Computed values

Within GFN1-xTB (tight binding), ordered Si0.5Ge0.5 in Pmma, No. 51 (-1.2% biaxial strain in the (100) plane) is found to have a mean atomic volume of 22.8 Å³/atom.

perovskite CsCdF3 was studied in DFT-PBEsol (remark: doubtful), where its mean atomic volume equals 17.7 Å³/atom.

Within DFT-PBEsol, yttrium gallium nitride (YGaN2) in Pmc21, No. 26 is found to have a mean atomic volume of 14.2 Å³/atom.

Within DFT-PBE, lithium gallium tin arsenide (LiGaSn2As4) in I-4, No. 82 (at 3 GPa) is found to have a mean atomic volume of 24.9 Å³/atom.

CuIn2 intermetallic in Amm2, No. 38 was studied in DFT-PBEsol, where its mean atomic volume equals 21.5 Å³/atom.

Within DFT-PBE, ordered CsI0.75Br0.25 in Im-3m, No. 229 (at 1.5 GPa) is found to have a mean atomic volume of 43.9 Å³/atom.

Within rVV10, niobium molybdenum sulfide (NbMoS4) in P-6m2, No. 187 is found to have a mean atomic volume of 19.3 Å³/atom.

Within DFT-r2SCAN, ordered Sn0.5Si0.5O2 in Cmmm, No. 65 (-0.8% uniaxial strain along [100]) is found to have a mean atomic volume of 9.8 Å³/atom.

BAlP2 in R3m, No. 160 was studied in revTPSS, where its mean atomic volume equals 16.0 Å³/atom.

Within DFT-PBEsol, Rh2O3(II)-type In2O3 is found to have a mean atomic volume of 12.3 Å³/atom. Measurements on In2O3 (R-3c) find a volume of 12.61 Å³/atom (diffraction).

titanium tin selenide (TiSnSe4) in P2/m, No. 10 (-1% biaxial strain in the (100) plane) was studied in DFT (LDA), where its mean atomic volume equals 22.6 Å³/atom.

Ba2HfSi2O8 in P4bm, No. 100 was studied in MACE-MPA-0 (machine-learned potential), where its mean atomic volume equals 15.8 Å³/atom.

Within DFT (LDA), titanium vanadium nitride (TiVN2) in P-6m2, No. 187 (at 4 GPa) is found to have a mean atomic volume of 8.5 Å³/atom.

AuInO2 in R-3m was studied in DFT-r2SCAN, where its mean atomic volume equals 14.8 Å³/atom.

Within DFT-PBE, Hf3SiO8 in Immm is found to have a mean atomic volume of 11.5 Å³/atom.

Within RPBE, palladium silicide (Pd2Si) in I4/mmm, No. 139 is found to have a mean atomic volume of 16.1 Å³/atom. In experiments on Pd2Si (P-62m), the volume is 13.94 Å³/atom (diffraction).

Within rigid-ion Morse (force field), cubic BaTiO3 (-2.4% uniaxial strain along [111]) is found to have a mean atomic volume of 12.6 Å³/atom. As measured, unstrained BaTiO3 (Pm-3m) has a volume of 12.87 Å³/atom (diffraction).

Within PET-OMat-S (machine-learned potential), lithium strontium aluminum telluride (Li3SrAlTe4) in P-43m, No. 215 is found to have a mean atomic volume of 31.9 Å³/atom.

Within bond-order (force field), Cd3SeTe2 in Cm (-1% uniaxial strain along [001]) is found to have a mean atomic volume of 31.6 Å³/atom.

Ga4Al4P3As5 in Pm, No. 6 (+1.6% uniaxial strain along [010]) was studied in DFT-PBEsol, where its mean atomic volume equals 22.0 Å³/atom.

Co in Im-3m was studied in DFT-PBEsol, where its mean atomic volume equals 10.7 Å³/atom. Experiment gives Co (Fm-3m) a volume of 11.13 Å³/atom (291 K, diffraction).

Within GFN1-xTB (tight binding), In7P6As in Imm2, No. 44 (-1.5% uniaxial strain along [001]) is found to have a mean atomic volume of 26.7 Å³/atom.

Within PET-OMAD-S (machine-learned potential), Zr4AgCu intermetallic in C2/m, No. 12 (+2.25% uniaxial strain along [010]) is found to have a mean atomic volume of 19.8 Å³/atom.

BAs in Fm-3m, No. 225 was studied in GFN1-xTB (tight binding), where its mean atomic volume equals 11.5 Å³/atom. Measurements on BAs (F-43m) find a volume of 13.63 Å³/atom (diffraction).

molybdenum nitride (MoN) in P63mc, No. 186 was studied in MACE-MPA-0 (machine-learned potential), where its mean atomic volume equals 12.0 Å³/atom.

Within MACE-MPA-0 (machine-learned potential), potassium lanthanum titanium oxide (KLaTi2O6) in Amm2, No. 38 (+2% uniaxial strain along [100]) is found to have a mean atomic volume of 12.3 Å³/atom.

Within DFT-PBE, CrMoRu6 intermetallic in Pmm2, No. 25 is found to have a mean atomic volume of 13.8 Å³/atom.

palladium iridium silicide (PdIr3Si2) in P-3m1, No. 164 (at 3 GPa) was studied in DFT-PBE, where its mean atomic volume equals 13.9 Å³/atom.

ZrSi2CGe2 in Cm, No. 8 was studied in PET-OMAD-S (machine-learned potential), where its mean atomic volume equals 17.7 Å³/atom.

Within DFT-PBEsol, MgHg3Zn4S8 in Pm (+1.5% uniaxial strain along [100]) is found to have a mean atomic volume of 22.0 Å³/atom.

Cd2STe in R3m (+3% uniaxial strain along [1-100]) was studied in Stillinger-Weber (force field), where its mean atomic volume equals 29.5 Å³/atom.

Within MACE-MPA-0+D3(BJ) (machine-learned potential), ordered Si0.5Ge0.5O2 in P-421m, No. 113 is found to have a mean atomic volume of 8.7 Å³/atom.